Calculated properties

HSE run on CuHfRbSe3 [P2_1/m] finished: computed energy gap = 1.23 eV; vs measured: CuHfRbSe3 (Cmcm): band gap 1.2 eV (powder, diffuse reflectance)
HSE run on SbSc3Te3 [I4_132] (remark: without spin-orbit coupling) finished: computed energy gap = 0.05 eV
vdW-DF3-opt2 run on Sn3Te4 [R-3m] finished: computed energy gap = 0.00 eV
vdW-DF-cx run on antimony orthophosphate [P2_1/c] finished: computed energy gap = 4.00 eV
HSE run on Zr6CI12 [R-3] finished: computed energy gap = 0.65 eV
HSE run on LaMoO4 [C2/c] finished: computed energy gap = 1.41 eV
DD-RSH-CAM with spin-orbit coupling run on Cd2MgS3 [Cmc2_1] finished: computed energy gap = 3.66 eV
r²SCAN+U run on F6HfNi [R-3] finished: computed energy gap = 5.52 eV
DD-RSH-CAM with spin-orbit coupling run on Y2MoO6 [P2/c] finished: computed energy gap = 4.87 eV
evGW0 run on Sr2CaMoO6 [P21/c] finished: computed energy gap = 4.60 eV; vs measured: band gap 2.7 eV (powder, diffuse reflectance)
HSE run on GePSc2 [Cmcm] finished: computed energy gap = 0.00 eV
r²SCAN run on Tb3Ni6Ga2 [Im-3m] (remark: 4f levels left out) finished: computed energy gap = 0.00 eV